CsRbZnTe (space group F-43m, No. 216) by GGA-PBEsol (remark: without LO-TO splitting) -> highest-frequency Γ mode without LO–TO splitting 82 cm⁻¹
Rb2LiAlF6 (space group P-3m1, No. 164) by r²SCAN (remark: without LO-TO splitting) -> highest-frequency Γ mode without LO–TO splitting 708 cm⁻¹
WC-type ZrSe by PET-MAD-S 1.6 (machine-learned potential) (remark: without LO-TO splitting) -> highest-frequency Γ mode without LO–TO splitting 226 cm⁻¹
KNaZnS2 (space group C2/c, No. 15) by r²SCAN (remark: without LO-TO splitting) -> highest-frequency Γ mode without LO–TO splitting 334 cm⁻¹
thortveitite-type indium disilicate by GGA-PBEsol (remark: without LO-TO splitting) -> highest-frequency Γ mode without LO–TO splitting 1131 cm⁻¹ [measured: highest zone-centre phonon 1175 cm⁻¹ (infrared spectroscopy)]
Ba2Sr2AsSbCl2 (space group P2/m, No. 10) by r²SCAN (remark: without LO-TO splitting) -> highest-frequency Γ mode without LO–TO splitting 152 cm⁻¹
MgHg3S2Te2 (space group R3m) by vdW-DF2 (remark: without LO-TO splitting) -> highest-frequency Γ mode without LO–TO splitting 242 cm⁻¹
CsRbHg2Bi2 (space group P4mm) by HSE (remark: without LO-TO splitting) -> highest-frequency Γ mode without LO–TO splitting 91 cm⁻¹
CaMgSe2 (space group R3m, No. 160) by vdW-DF-C09 (remark: without LO-TO splitting) -> highest-frequency Γ mode without LO–TO splitting 311 cm⁻¹
MgMnPt4Au2N2 (space group I4/mmm, No. 139) by r²SCAN (remark: not the ground state; without LO-TO splitting) -> highest-frequency Γ mode without LO–TO splitting 610 cm⁻¹
NaO2Cl (space group C2/c) by r2SCAN+D3(BJ) (remark: without LO-TO splitting) -> highest-frequency Γ mode without LO–TO splitting 845 cm⁻¹
ordered CaCuSb0.5As0.5 (space group P-6m2, No. 187) by r²SCAN (remark: without LO-TO splitting) -> highest-frequency Γ mode without LO–TO splitting 238 cm⁻¹
TiHf3SSe7 (space group P3m1) by rVV10 (remark: without LO-TO splitting) -> highest-frequency Γ mode without LO–TO splitting 295 cm⁻¹
Hf4Al (space group I4/m, No. 87) by GGA-PBEsol (remark: without LO-TO splitting) -> highest-frequency Γ mode without LO–TO splitting 244 cm⁻¹
Cs2Al2As2S (space group C2/m) by GGA-PBEsol (remark: without LO-TO splitting) -> highest-frequency Γ mode without LO–TO splitting 402 cm⁻¹
M-type LuTaO4 (space group C2/c), -0.8% biaxial strain in the (001) plane by r²SCAN (remark: without LO-TO splitting) -> highest-frequency Γ mode without LO–TO splitting 831 cm⁻¹
La2RhAu (space group R3m, No. 160) by GGA-PBEsol (remark: without LO-TO splitting) -> highest-frequency Γ mode without LO–TO splitting 141 cm⁻¹
HfNbRuZn (space group I4/mmm, No. 139), +1.12% shear strain between [001] and [110] by r²SCAN (remark: without LO-TO splitting) -> highest-frequency Γ mode without LO–TO splitting 218 cm⁻¹
ScIrPdIn (space group I-4m2, No. 119) by HSE (remark: without LO-TO splitting) -> highest-frequency Γ mode without LO–TO splitting 258 cm⁻¹
gold difluoride (space group Cmce, No. 64), +2% uniaxial strain along [001] by HSE06+D3(BJ) (remark: without LO-TO splitting) -> highest-frequency Γ mode without LO–TO splitting 513 cm⁻¹
SrAl2Se4 (space group Cccm) by GGA-PBEsol (remark: without LO-TO splitting) -> highest-frequency Γ mode without LO–TO splitting 426 cm⁻¹
YNi4Ga (space group Cmmm, No. 65), on the lattice of YNi4Si by HSE (remark: without LO-TO splitting) -> highest-frequency Γ mode without LO–TO splitting 336 cm⁻¹
TiNb2Al2 (space group P4/mbm) by MACE-MPA-0 (machine-learned potential) (remark: without LO-TO splitting) -> highest-frequency Γ mode without LO–TO splitting 405 cm⁻¹
BaRaCaSO6 (space group F-43m, No. 216) by PET-MAD-S 1.6 (machine-learned potential) (remark: without LO-TO splitting) -> highest-frequency Γ mode without LO–TO splitting 694 cm⁻¹
barium indate (space group P4/mmm, No. 123) by HSE (remark: without LO-TO splitting) -> highest-frequency Γ mode without LO–TO splitting 716 cm⁻¹
Ta3Cr (space group P4/mmm, No. 123), +2% biaxial strain in the (100) plane, other dimensions held by r²SCAN (remark: without LO-TO splitting) -> highest-frequency Γ mode without LO–TO splitting 242 cm⁻¹
HfTi2 (space group P6/mmm, No. 191), on the lattice of HfZr2 by HISS (remark: without LO-TO splitting) -> highest-frequency Γ mode without LO–TO splitting 158 cm⁻¹
Mn5Os (space group Cmmm, No. 65) by GGA-PBEsol (remark: doubtful; without LO-TO splitting) -> highest-frequency Γ mode without LO–TO splitting 268 cm⁻¹
La2AsTe (space group R-3m, No. 166), +1% biaxial strain in the (11-20) plane, other dimensions held by GGA-PBEsol (remark: without LO-TO splitting) -> highest-frequency Γ mode without LO–TO splitting 170 cm⁻¹
ordered SrMgAgSi1.5Ge0.5 (space group C2, No. 5) by PET-MAD-S 1.6 (machine-learned potential) (remark: without LO-TO splitting) -> highest-frequency Γ mode without LO–TO splitting 403 cm⁻¹
Ga4AlN5 (space group I-4m2) by r²SCAN (remark: without LO-TO splitting) -> highest-frequency Γ mode without LO–TO splitting 783 cm⁻¹
SrCuPF (space group P4/nmm), on the lattice of SrCuAsF by r²SCAN (remark: without LO-TO splitting) -> highest-frequency Γ mode without LO–TO splitting 287 cm⁻¹